Simulation summary

r²SCAN run on Y2Mn3Si5 in Cm finished: formation enthalpy = -0.54 eV per atom
r²SCAN run on Ba3ScIr2O9 in P-3m1 finished: formation enthalpy = -2.36 eV per atom
r²SCAN run on Cu5Au4Al in P-1 finished: formation enthalpy = -0.12 eV per atom
r²SCAN run on TlRa2Cu2CmO7 in Pmm2 finished: formation enthalpy = -1.93 eV per atom
r²SCAN run on Zr4AlSn in I422 finished: formation enthalpy = -0.46 eV per atom
r²SCAN run on Rb2Cd2Si2O7 in P-31m finished: formation enthalpy = -2.25 eV per atom
r²SCAN run on Cm6WO12 in R-3 finished: formation enthalpy = -3.34 eV per atom
r²SCAN run on ordered HfGa0.5Al2.5 in Pbam finished: formation enthalpy = -0.40 eV per atom
r²SCAN run on La2Ir5Si4 in Fmmm finished: formation enthalpy = -0.99 eV per atom
r²SCAN run on MnNiP in P21/m finished: formation enthalpy = -0.64 eV per atom
r²SCAN run on ScZr2Cu in Immm finished: formation enthalpy = -0.05 eV per atom
r2SCAN+rVV10 run on SrCuCmSe3 in Cmcm finished: formation enthalpy = -1.74 eV per atom
r²SCAN run on PdSn in P63/mmc finished: formation enthalpy = -0.49 eV per atom
r²SCAN run on Cs3OsO5 in Cmcm finished: formation enthalpy = -1.59 eV per atom
r²SCAN run on TiV4Mn in C2/m finished: formation enthalpy = -0.03 eV per atom
r2SCAN+U run on CrTiIrO6 in P42nm finished: formation enthalpy = -2.12 eV per atom
r²SCAN run on Cs2ZrTe3O12 in R-3m finished: formation enthalpy = -1.78 eV per atom
r²SCAN run on TiRhIrGa in I-4m2 finished: formation enthalpy = -0.92 eV per atom
r²SCAN run on Ca2CuGe2Si in Fmmm finished: formation enthalpy = -0.58 eV per atom
r2SCAN+rVV10 run on B4O5F2 in C2/m finished: formation enthalpy = -2.62 eV per atom
r²SCAN run on D023 HfAl3 in I4/mmm finished: formation enthalpy = -0.44 eV per atom; vs observed: formation enthalpy = -148 kJ/mol (give or take 0.021, at 300 K, by direct drop calorimetry)
r²SCAN run on Ti2NbSi in P4/mmm finished: formation enthalpy = -0.47 eV per atom
r²SCAN run on Y3InGa3 in C2/m finished: formation enthalpy = -0.70 eV per atom
r²SCAN run on Ac3Pa2N5S2 in I4/mmm finished: formation enthalpy = -1.97 eV per atom
r²SCAN run on K3Dy2YO6 in C2/m finished: formation enthalpy = -3.03 eV per atom
r²SCAN run on ScRhCuAu in Pmmm finished: formation enthalpy = -0.65 eV per atom
r²SCAN run on MgNi2Sn in P63/mmc finished: formation enthalpy = -0.24 eV per atom
r²SCAN run on La5Y in P4/mmm finished: formation enthalpy = -0.01 eV per atom
r²SCAN run on SrIrCuGa in R3m finished: formation enthalpy = -0.40 eV per atom
r²SCAN run on Cs3Ir2H9 in P63/mmc finished: formation enthalpy = -0.40 eV per atom
r²SCAN run on Li3Y3SnS8 in R-3m finished: formation enthalpy = -1.78 eV per atom
r²SCAN run on Sc2RuSnC in P4/mmm finished: formation enthalpy = -0.58 eV per atom